{"formula": "trigonal BiGa₂N₃", "sg": "P3m1", "xc": "r2SCAN", "remark": "doubtful: the gap is so narrow that the bands may be crossed or inverted", "calculated direct gap E_g,dir [eV]": 0.322}
{"formula": "orthorhombic Ag₃Cu₃Sn₂", "sg": "Pmm2", "case": "-1.5% biaxial (001) strain at constant perpendicular cell length", "xc": "LDA", "D(E) averaged from about 0.2 eV below to about 0.2 eV above E_F [states/eV per atom]": 0.263, "E(ε) − E(0) [meV atom⁻¹]": 5.994, "avg. in-plane stress (+ = tension) [GPa]": -4.219}
{"formula": "tetragonal Fe₂Co₂PtAu₃", "sg": "P4mm", "case": "in the unit cell of Fe₂Co₂PtNi₃", "xc": "PBE", "D(E) averaged from about 0.2 eV below to about 0.2 eV above E_F [states/eV per atom]": 0.671, "spin polarisation of the electronic states near the Fermi level [%]": -54.41, "largest atomic spin magnetic moment [Bohr magnetons]": 2.678}
{"formula": "monoclinic In₂Ga₅AlN₈", "sg": "Cm", "case": "+3% (100) biaxial strain", "xc": "HSE06@PBE", "calculated direct gap E_g,dir [eV]": 2.213}
{"formula": "Au", "sg": "Fm-3m", "measured": "C44 42 GPa (fcc, 298 K), Poisson's ratio 0.43, longitudinal speed of sound 3.24 km/s (polycrystal, 295 K), transverse speed of sound 1.2 km/s (approximate), Debye temperature 165 K (fcc)", "xc": "LAK", "elastic constant C44 [GPa]": 15.98, "Hill-averaged Poisson ratio": 0.444, "polycrystalline longitudinal sound velocity [km/s]": 2.613, "speed of sound (shear waves, polycrystal) [km/s]": 0.832, "θ_D from elastic constants [K]": 105.2}
{"formula": "Cd4SSeTe2", "sg": "P3m1", "case": "+0.75% biaxial strain in the (0001) plane", "xc": "PBE", "calculated VBM–CBM gap [eV]": 0.19}
{"formula": "hexagonal SnGe", "sg": "P6₃mc", "case": "-0.8% [11-20] uniaxial strain", "xc": "LDA", "volume [Å3/atom]": 27.1}
{"formula": "KInP2S7", "sg": "C2", "measured": "volume 24.74 Å³/atom (diffraction)", "xc": "r2SCAN", "volume [Å3/atom]": 25.6}